First-principles data

[r2SCAN+rVV10] Na-Ca-Pd-Bi compound Na2CaPdBi4 [P4/nmm, tetragonal]: cell volume per atom = 26.7 Å³/atom
[r2SCAN meta-GGA] YSe (yttrium selenide) [P63/mmc, hexagonal]: cell volume per atom = 24.4 Å³/atom [measured: YSe (Fm-3m): volume = 23.76 Å³/atom (diffraction)]
[HSE06 hybrid DFT] Cd2SnSe4 (cadmium tin selenide) [I-4, tetragonal]: cell volume per atom = 29.3 Å³/atom
[r2SCAN meta-GGA] TlGa(BO3)2 [R-3, rhombohedral]: cell volume per atom = 9.9 Å³/atom
[HSE06 hybrid DFT] Al2O2(O2) [C2/m, monoclinic]: cell volume per atom = 9.4 Å³/atom [measured: Al2O2(O2) (Pnma): volume = 9.87 Å³/atom (diffraction)]
[r2SCAN meta-GGA] Zr-Ga compound ZrGa2 [Cmmm, orthorhombic]: cell volume per atom = 17.7 Å³/atom [measured: volume = 17.69 Å³/atom (diffraction)]
[r2SCAN meta-GGA] CsMn2P2 (cesium manganese phosphide) [I4/mmm, tetragonal]: cell volume per atom = 24.5 Å³/atom [measured: volume = 23.87 Å³/atom (diffraction)]
[r2SCAN meta-GGA] Mg-Ag-Ga compound Mg2AgGa [Fm-3m, cubic]: cell volume per atom = 18.3 Å³/atom
[r2SCAN+rVV10] KCu3Se2 (potassium copper selenide) [P-3m1, trigonal]: cell volume per atom = 24.4 Å³/atom
[r2SCAN+rVV10] Tl4BaV2O8 (thallium barium vanadium oxide) [P42/mnm, tetragonal]: cell volume per atom = 19.1 Å³/atom
[r2SCAN+rVV10] NaLiZnTe2 (sodium lithium zinc telluride) [I-4m2, tetragonal]: cell volume per atom = 26.1 Å³/atom
[r2SCAN+D4] brannerite-type ThTi2O6: cell volume per atom = 12.8 Å³/atom [measured: volume = 12.84 Å³/atom (diffraction)]
[r2SCAN meta-GGA] La-Hg-Bi compound LaHgBi2 [P4/nmm, tetragonal]: cell volume per atom = 29.9 Å³/atom
[r2SCAN+rVV10] Li4HgSb2 (lithium mercury antimonide) [R-3m, rhombohedral]: cell volume per atom = 20.4 Å³/atom
[r2SCAN+rVV10] double perovskite Ba2ScSbO6: cell volume per atom = 13.8 Å³/atom
[rev-vdW-DF2] TiSiAs [P4/nmm]: cell volume per atom = 15.7 Å³/atom
[r2SCAN meta-GGA] Y-Mg-In compound YMgIn [P-62m, hexagonal]: cell volume per atom = 25.4 Å³/atom
[r2SCAN meta-GGA] NbSiS4 [C2/m, monoclinic]: cell volume per atom = 19.8 Å³/atom
[r2SCAN meta-GGA] Ti-In compound Ti2In5 [P4/mbm, tetragonal]: cell volume per atom = 21.6 Å³/atom
[r2SCAN+D4] Hg3SiO2F6 [P-3m1, trigonal]: cell volume per atom = 16.2 Å³/atom
[r2SCAN+rVV10] NaZr2Te6 (sodium zirconium telluride) [Pmm2, orthorhombic]: cell volume per atom = 30.4 Å³/atom
[r2SCAN meta-GGA] Li-Ga compound LiGa2 [P4/nmm, tetragonal]: cell volume per atom = 17.8 Å³/atom
[r2SCAN+rVV10] ScTe4 (scandium telluride) [P4/mcc, tetragonal]: cell volume per atom = 31.2 Å³/atom
[r2SCAN+rVV10] BaSnTeS [P4mm, tetragonal]: cell volume per atom = 34.5 Å³/atom